Simulation summary

β-InSe (P63/mmc); rev-vdW-DF2; lattice constant a: 4.049 angstrom; cell length c: 17.01 angstrom; vs measured: a = 4, c = 16.62 Å (powder, X-ray diffraction)
SrZnO2 (No. 166); HSE06; lattice constant a: 3.827 angstrom; cell length c: 18.01 angstrom; density: 4.033 g/cm3; ⟨dNN⟩: 1.950 angstrom; closest atom–atom distance: 1.753 angstrom
Ba2SrMnO6 (Fm-3m); PBEsol; lattice constant a: 8.352 angstrom; density: 5.850 g/cm3; ⟨dNN⟩: 2.107 angstrom; average distance between each O atom and its closest neighbour: 1.828 angstrom
SrMgZnGe2 (I-4m2); r²SCAN; lattice constant a: 4.417 angstrom; cell length c: 11.11 angstrom
LiNiF3 (No. 148); r²SCAN; lattice constant a: 5.046 angstrom; cell length c: 13.86 angstrom
Ti2GaN (P63/mmc), In substituting for Ti, 25% In; r²SCAN; lattice constant a: 3.064 angstrom; cell length c: 15.15 angstrom; average distance from the dopant site to its 3 nearest neighbors: 3.064 angstrom; relative change in volume per atom: 19.46 %
WNi7 (No. 187); r²SCAN; lattice constant a: 5.007 angstrom; cell length c: 4.064 angstrom
Ni2AuInSb (No. 156), Bi at the Sb position (Bi_Sb), 1 in 6; r²SCAN; lattice constant a: 4.272 angstrom; cell length c: 5.423 angstrom; average distance from the dopant site to its 6 nearest neighbors: 2.627 angstrom; relative change in volume per atom: 0.910 %
Mg2ZrNi9 (No. 166); PBEsol; lattice constant a: 4.709 angstrom; cell length c: 23.36 angstrom
Pt2Ge (No. 157), Na at the Ge position (Na_Ge) (site 1 of 2), 1 in 9; r²SCAN; lattice constant a: 6.940 angstrom; cell length c: 3.397 angstrom; average distance from the dopant site to its 9 nearest neighbors: 2.765 angstrom; relative change in volume per atom: 1.700 %
W2Ru3Co3 (No. 187), Mo at the W position (Mo_W) (site 2 of 2), 1 in 6; r²SCAN; lattice constant a: 5.311 angstrom; cell length c: 4.186 angstrom; average distance from the dopant site to its 12 nearest neighbors: 2.639 angstrom; relative change in volume per atom: -0.089 %
Mg2AgF5 (No. 63), O at the F position (O_F) (site 3 of 3), 1 in 30; HSE06; lattice constant a: 3.872 angstrom; unit-cell edge length b: 10.34 angstrom; cell length c: 10.08 angstrom; average distance from the dopant site to its 2 nearest neighbors: 2.049 angstrom; relative change in volume per atom: -0.591 %
TiVAl2 (No. 123), Hf at the Ti position (Hf_Ti), 1 in 9; r²SCAN; lattice constant a: 2.742 angstrom; cell length c: 8.067 angstrom; average distance from the dopant site to its 12 nearest neighbors: 2.849 angstrom; relative change in volume per atom: 0.969 %
InVO4-V, Ni at the vanadium position (Ni_V), 1 in 4; r²SCAN; lattice constant a: 4.715 angstrom; unit-cell edge length b: 5.591 angstrom; cell length c: 4.970 angstrom; average distance from the dopant site to its 6 nearest neighbors: 1.862 angstrom; relative change in volume per atom: -0.690 %
Ga2Te5 (No. 87), W at the Te position (W_Te) (4-fold site), 1 in 20; HSE06; lattice constant a: 8.097 angstrom; cell length c: 6.916 angstrom; average distance from the dopant site to its 4 nearest neighbors: 2.818 angstrom; relative change in volume per atom: -0.684 %
HfRh2Al5 (No. 139); r²SCAN; lattice constant a: 4.062 angstrom; cell length c: 14.84 angstrom; density: 7.045 g/cm3; ⟨dNN⟩: 2.569 angstrom; closest atom–atom distance: 2.468 angstrom
InAl5AsSb5 (No. 156); r²SCAN; lattice constant a: 8.726 angstrom; cell length c: 21.31 angstrom
LuSb2O4Cl (No. 123), N at the O position (N_O), 1 in 16; r²SCAN; lattice constant a: 3.748 angstrom; cell length c: 8.760 angstrom; average distance from the dopant site to its 4 nearest neighbors: 2.185 angstrom; relative change in volume per atom: 0.227 %
Hf8CN4 (No. 166); r²SCAN; lattice constant a: 6.413 angstrom; cell length c: 15.79 angstrom
L12 TiIr3, In at the Ir position (In_Ir), 1 in 24; r²SCAN; lattice constant a: 3.867 angstrom; average distance from the dopant site to its 12 nearest neighbors: 2.798 angstrom; relative change in volume per atom: 1.206 %
Cs5Nb2S4Cl9 (No. 71), Ti at the Nb position (Ti_Nb), 1 in 4; HSE06; lattice constant a: 7.379 angstrom; unit-cell edge length b: 10.54 angstrom; cell length c: 16.58 angstrom; average distance from the dopant site to its 9 nearest neighbors: 2.580 angstrom; relative change in volume per atom: -0.170 %
TaNbO5 (C2), N substituting for O (site 1 of 6), 1 in 30; HSE06; lattice constant a: 12.80 angstrom; unit-cell edge length b: 4.890 angstrom; cell length c: 5.569 angstrom; average distance from the dopant site to its 3 nearest neighbors: 2.130 angstrom; relative change in volume per atom: 0.738 %
Ir3Rh3Al2 (No. 47); r²SCAN; lattice constant a: 3.803 angstrom; unit-cell edge length b: 3.819 angstrom; cell length c: 7.638 angstrom; density: 14.06 g/cm3; ⟨dNN⟩: 2.693 angstrom; average distance between Al and its 12 nearest neighbours: 2.697 angstrom
Ru2Pt3 (No. 166); r²SCAN; lattice constant a: 2.725 angstrom; cell length c: 34.05 angstrom; density: 17.91 g/cm3; ⟨dNN⟩: 2.667 angstrom; closest atom–atom distance: 2.579 angstrom
Ge4SeTe3 (No. 8); r²SCAN; lattice constant a: 7.728 angstrom; unit-cell edge length b: 4.127 angstrom; cell length c: 13.91 angstrom
BeAl6P2As5 (No. 5), middle pair; r²SCAN; lattice constant a: 5.546 angstrom; unit-cell edge length b: 38.94 angstrom; cell length c: 5.547 angstrom; minimum Be–Be separation: 5.340 angstrom
C14 TiZn2 (P63/mmc), Ni substituting for Zn (12-fold site), 1 in 24; r²SCAN; lattice constant a: 5.011 angstrom; cell length c: 8.081 angstrom; average distance from the dopant site to its 12 nearest neighbors: 2.666 angstrom; relative change in volume per atom: -0.753 %
Ti2CoNi2Si4 (No. 156); r²SCAN; lattice constant a: 3.854 angstrom; cell length c: 9.608 angstrom; density: 5.164 g/cm3; ⟨dNN⟩: 2.351 angstrom; closest atom–atom distance: 2.319 angstrom
Ta5W3 (No. 123); r²SCAN; lattice constant a: 3.241 angstrom; cell length c: 13.03 angstrom
Mg2Pt3Pd2 (No. 12); PBEsol; lattice constant a: 8.596 angstrom; unit-cell edge length b: 3.986 angstrom; cell length c: 6.266 angstrom
Hg2Mo2O7 (P2/c), W substituting for Mo, 1 in 8; r²SCAN; lattice constant a: 6.040 angstrom; unit-cell edge length b: 3.962 angstrom; cell length c: 14.45 angstrom; average distance from the dopant site to its 4 nearest neighbors: 1.833 angstrom; relative change in volume per atom: -0.208 %
Ag3PS4 (No. 31), Co at the P position (Co_P), 1 in 4; r²SCAN; lattice constant a: 7.681 angstrom; unit-cell edge length b: 6.832 angstrom; cell length c: 6.531 angstrom; average distance from the dopant site to its 4 nearest neighbors: 2.087 angstrom; relative change in volume per atom: -0.209 %